Compound  Space group  System  Method  Remark  Result  measured
ordered Mg₀.₅Zn₀.₅O  Pm, monoclinic  +2% biaxial strain in the (010) plane  PBEsol  -  volume 12.1 Å³ per atom  -
ordered SnS₁.₂₅Se₀.₇₅  -  sheet, +4.8% biaxial strain in its plane  PBEsol  -  energy relative to the unstrained cell 42.60 meV/atom; mean in-plane stress, positive in tension 3.333 N/m  -
ottemannite Sn2S3  Pnma  -  rev-vdW-DF2  doubtful  mean electron effective mass 0.52 electron masses  -
Ga₂CoTe₄  P-42m, tetragonal  -  PBE  -  formation energy -0.18 eV per atom  -
L12 titanium trialuminide  -  -  PET-OMat-S (machine-learned potential)  -  shear modulus (Hill average) 64.46 GPa; Young's modulus (Hill average) 159.4 GPa; elastic constant C11 172.3 GPa; elastic constant C12 65.33 GPa; elastic constant C44 73.03 GPa; Poisson's ratio (Hill average) 0.237  TiAl3 (tI8, I4/mmm): shear modulus = 93 GPa (polycrystal, average of single-crystal constants), Young's modulus = 215.7 GPa (polycrystal, average of single-crystal constants); TiAl3 (I4/mmm): Poisson's ratio = 0.196 (ultrasonic pulse echo)
platinum ditelluride  -  sheet  r2SCAN  -  mean electron effective mass 0.38 electron masses  -
Li₂NaKSe₂  P4mm, tetragonal  +1% biaxial strain in the (001) plane  PBE  doubtful  lattice constant c 7.107 Å  -
nickel selenide  P4₂/mmc, tetragonal  -  PBEsol  -  lowest optical phonon at the zone centre (negative if imaginary) 119.8 cm⁻¹  -
rock-salt GaTe  Fm-3m  -  PET-MAD-S 1.6 (machine-learned potential)  -  volume 25.2 Å³ per atom  GaTe (C2/m): volume = 29.94 Å³/atom (diffraction)
ordered Cd₀.₅Zn₀.₅S  R3m, rhombohedral  -1% biaxial strain in the (10-10) plane  AM05  -  calculated smallest direct gap 1.310 eV  -
ordered W₀.₃₇₅Mo₀.₆₂₅  C2, monoclinic  +2.4% biaxial strain in the (001) plane  PET-OMAD-S (machine-learned potential)  -  energy relative to the unstrained cell 21.42 meV/atom; mean in-plane stress, positive in tension 9.186 GPa  -
PdPtSi₂  Pmc2₁, orthorhombic  -  r2SCAN  doubtful: it includes the strain energy of another functional's geometry  formation energy -0.60 eV per atom  -
magnesium oxide  Fm-3m, cubic  -  PBE+D3(BJ)  -  mean electronic relative permittivity 3.186; long-wavelength refractive index (mean over directions) 1.785; birefringence (extraordinary less ordinary index) 0.000  electronic permittivity = 3.01 (295 K, from oscillator fit to reflectance, infrared reflectance), refractive index = 1.7227 (polycrystal, at 1000 nm, 293 K)
ZrHfBa₂O₆  P4/mmm, tetragonal  at 1.5 GPa  GLLB-SC  doubtful: the result may have an error that comes from the set-up or the analysis  mean electron effective mass 0.58 electron masses  -
MnPbTe₂  C2/m, monoclinic  on the lattice of CaMnTe2  PBE  -  net magnetic moment 0.00 μB per atom  -
CuCoVY  Amm2, orthorhombic  on the lattice of YVCoAu  PBE  -  mean Fermi velocity 1.934 10⁵ m/s  -
AuIn₂Sb₃  P-3m1, trigonal  -  SevenNet-l3i5 (machine-learned potential)  -  lowest optical phonon at the zone centre (negative if imaginary) 21.15 cm⁻¹  -
ZrTiGeSi3  C2  +1% biaxial strain in the (001) plane  LDA  -  lattice constant a 4.989 Å; lattice constant b 8.523 Å; lattice constant c 5.011 Å; density 5.316 g/cm³; mean distance to the nearest neighbour 2.593 Å; shortest distance from Si to its first shell of neighbours 2.574 Å  -
Y₂La₄O₉  R3, rhombohedral  -  PBEsol  -  formation energy -3.49 eV per atom  -
NaCl-type strontium selenide  -  -  GW (G0W0 from LDA)  -  calculated band gap 3.43 eV  optical gap = 3.73 eV (NaCl type, 300 K, absorption edge)
ZrTiCa₂O₆  P4/mmm, tetragonal  at 4 GPa  rigid-ion Morse (force field)  -  volume 12.5 Å³ per atom  -
AlNiFeMn  F-43m, cubic  -  PBEsol  -  volume 11.3 Å³ per atom  -
W₃NbSe₈  P-6m2, hexagonal  -  LAK  doubtful: it includes the strain energy of another functional's geometry  formation energy -0.57 eV per atom  -
ZrBa₂GeO₆  Amm2, orthorhombic  -  PBE0@PBE  -  calculated smallest direct gap 4.851 eV  -